Calculated properties

Compound  Symmetry  System  Theory  Remark  Result  experiment
GaInO3  I4/mcm, no. 140  under 5 GPa pressure  DFT (PBEsol)  -  orientationally averaged effective hole mass (harmonic average) 0.906 mₑ  -
HfSSe  P2_1/m, no. 11  [001] axis strained by +1.6%, remaining dimensions unchanged  SevenNet-l3i5+D3(BJ) (machine-learned potential)  -  elastic strain energy 2.012 meV per atom; uniaxial stress (+ tensile, − compressive) 1.739 GPa  -
CoZn  P-6m2  -  revPBE  -  total magnetic moment per atom 0.71 Bohr magnetons per atom  -
MnZn3  P4/mmm, no. 123  +1.6% biaxial strain parallel to (001), zero out-of-plane strain  DFT (PBE)  -  mean nearest-neighbour distance 2.690 Å; shortest Zn–X distance (X in the first shell) 2.690 Å; d_max from Zn to its first coordination shell 2.786 Å  -
O5TiW  Pmn2_1, no. 31  under 5 GPa pressure  r2SCAN meta-GGA  -  length of lattice vector a 3.750 Å; cell parameter along the b axis 3.838 Å; cell length c 12.40 Å; mass per unit volume 5.798 g/cc; mean nearest-neighbour distance 1.792 Å; shortest Ti–X distance (X in the first shell) 1.692 Å  -
Ag3Cu2PdSn2  R3m, no. 160  -  MACE-MPA-0 (machine-learned potential)  -  atomic volume 17.3 A^3/atom  -
Hg2Sb2Te5  P-3m1, no. 164  P-3m1 ordering, 43% unlike pairs  DFT (PBEsol)  -  mass per unit volume 8.090 g/cc; mean nearest-neighbour distance 3.008 Å; length of lattice vector a 4.344 Å; cell length c 32.22 Å  -
Al2CaHfO6  R32, no. 155  under 12 GPa pressure  DFT (PBEsol)  -  ΔV/V -5.316 %  -
CaCu5-type Co5La  -  -  DFT (PBEsol)  -  atomic volume 13.8 A^3/atom  volume = 14.96 Å³/atom (diffraction)
WMoN2  P63/mmc  +1% uniaxial strain along [1-100]  DFT (PBE)  -  DOS within ~0.2 eV of E_F 0.358 states/eV per atom  -
HfO4W  P2_1, no. 4  under uniaxial strain of +3.6% in the [100] direction  r2SCAN meta-GGA  -  atomic volume 11.0 A^3/atom  -
SnMoTe4  P-6m2  -  r2SCAN meta-GGA  -  calculated band gap 0.00 eV  -
EuGa3GeRu6  P-6m2, no. 187  -  PBE+U  -  total magnetic moment per atom 0.55 Bohr magnetons per atom  -
Br3HgK  R-3c, no. 167  -  PET-OMat-S (machine-learned potential)  -  atomic volume 34.1 A^3/atom  -
CuAu-ordered GaInP2  P-4m2, no. 115  -  GFN1-xTB (tight binding)  -  atomic volume 24.1 A^3/atom  -
Ge9Si  R3m, no. 160  biaxial ε_∥ = -1%, (0001) plane  r2SCAN meta-GGA  -  elastic strain energy 2.746 meV per atom; mean biaxial stress (tension positive) -1.974 GPa  -
ZrSiC2  P63mc  -  MACE-MPA-0 (machine-learned potential)  without LO-TO splitting  highest-frequency Γ mode without LO–TO splitting 659 cm⁻¹  -
Mo3ReS8  P-6m2, no. 187  -  GFN1-xTB (tight binding)  doubtful: it relaxed to a cell whose proportions differ from the given one's by over 8%  atomic volume 17.8 A^3/atom  -
BaFH  F-43m, no. 216  -  LAK  -  lowest ω_opt(Γ) (< 0 if imaginary) 193.5 cm⁻¹  -
Sr3Ru2SnO9  P4/mmm  +2% biaxial strain in the (110) plane, other dimensions held  DFT (PBE)  -  total magnetic moment per atom 0.28 Bohr magnetons per atom  -
GeNbSi3W  Amm2, no. 38  -  DFT-LDA  -  DOS within ~0.2 eV of E_F 0.267 states/eV per atom  -
double perovskite Ba2NbO6Sc  -  biaxial ε_∥ = -1.6%, (001) plane  HSE06 hybrid DFT  -  calculated band gap 4.23 eV  -
AlCu3Ni2  Pm, no. 6  biaxial ε_∥ = +2.4%, (001) plane  DFT (PBE)  -  total magnetic moment per atom 0.09 Bohr magnetons per atom  -
PdPtS2Te2  Pm, no. 6  biaxial ε_∥ = +0.8%, (001) plane  r2SCAN+D3(BJ)  -  d_max from S to its first coordination shell 2.571 Å; ε_⊥ (normal to the (001) plane) -5.333 %  -